Simulation summary

formula; space group; case; method; remark; calculated band gap [eV]; observed
tetragonal Al2GaInSb4; P-4m2; at 3 GPa; TASK; -; 1.27; -
trigonal Cd3Se5TeZn3; P3m1; -; evGW0@r2SCAN; -; 1.66; -
rhombohedral BaLaO6RuSr; R3; -; LDA; not the ground state; 0.00; -
rhombohedral Al4As8Ga3In; R3m; -; LDA; -; 0.36; -
NbVW; P-3m1; +1.8% shear strain between [0001] and [1-100]; BEEF-vdW; -; 0.00; -
rhombohedral CaF6Mn; R-3; +1.5% biaxial strain in the (0001) plane; r2SCAN+rVV10; doubtful: it relaxed to a cell whose proportions differ from the given one's by over 8%; 3.58; -
ScZrNi4Ga2; P-6m2; on the lattice of LaZrNi4Ga2; HSE06; -; 0.00; -
monoclinic Pb3S5Zn2; C2/m; -; r²SCAN; -; 0.88; -
orthorhombic AgBaLaS3; Cmcm; +3% uniaxial strain along [001], other dimensions held; OFR2; -; 1.98; -
monoclinic As3PSi2Zn2; C2; -; r²SCAN; -; 1.43; -
orthorhombic MoPtRuW; Ama2; on the lattice of NbMoRuPt; rev-vdW-DF2; -; 0.00; -
trigonal CrF6GeIn; P3; +1.5% uniaxial strain along [11-20]; HSE06; -; 3.45; -
CsCuCdTe2; Cmme; -; PBEsol+D3; -; 1.70; -
tetragonal Ni3V2; I4/mmm; on the lattice of V2Pd3; LDA (VWN); -; 0.00; -
orthorhombic Cd3Mg2S4Se; Imm2; -; BLYP; -; 1.51; -
rhombohedral Sb2Se2Te; R3m; -; HSE06; -; 0.61; -
hexagonal N4RuTa3; P-6m2; -; PBEsol; -; 0.00; -
tetragonal AsCu3S4; I-42m; +2% uniaxial strain along [100]; HSE06; doubtful; 1.15; unstrained AsCu3S4 (I-42m): band gap 1.2 eV
SrSn2Ge2; P-3m1; -; HSE12; -; 0.00; -
orthorhombic GeMo; Cmcm; on the lattice of MoSi; LDA; -; 0.00; -
cubic AuBC4N4; P-43m; -; PBEsol; -; 3.77; -
monoclinic hafnium triselenide (HfSe3); P21/m; -1.5% biaxial strain in the (001) plane; HSE06+D3(BJ); doubtful: the result may have an error that comes from the set-up or the analysis; 0.19; unstrained HfSe3 (ZrSe3 type, P21/m): optical gap 1.02 eV (diffuse reflectance spectroscopy)
tetragonal Pt4TaV3; I4/mmm; -; r2SCAN+SOC; -; 0.00; -
monoclinic BeCd4MgSe2Te4; C2; +1% uniaxial strain along [010]; optB88-vdW; -; 0.82; -
trigonal Hf2PtS3Se3; P3m1; -; rVV10; -; 0.32; -
Hf2NbV5S12; P1; -; DD-r2SCANH+SOC; -; 1.12; -
MgZnPb2Br8; C2/m; -; M06-2X; -; 5.88; -
tetragonal Cd5SeTe4; I-4; -; PBE0-1/3; -; 2.55; Cd5SeTe4 (alloy, F-43m): band gap 1.43 eV (photoluminescence)
orthorhombic Al2NP; Pmn21; +3% biaxial strain in the (001) plane, other dimensions held; GW (G0W0@r2SCAN); -; 1.37; -
rhombohedral AlAs3Ga4P2; R3m; -; PBEsol; -; 0.98; -
cubic Ba2O6TaTl; Fm-3m; -; LDA (VWN); -; 2.49; -
monoclinic CsI5Li3Rb; Cm; -; GW (G0W0@r2SCAN); -; 6.08; -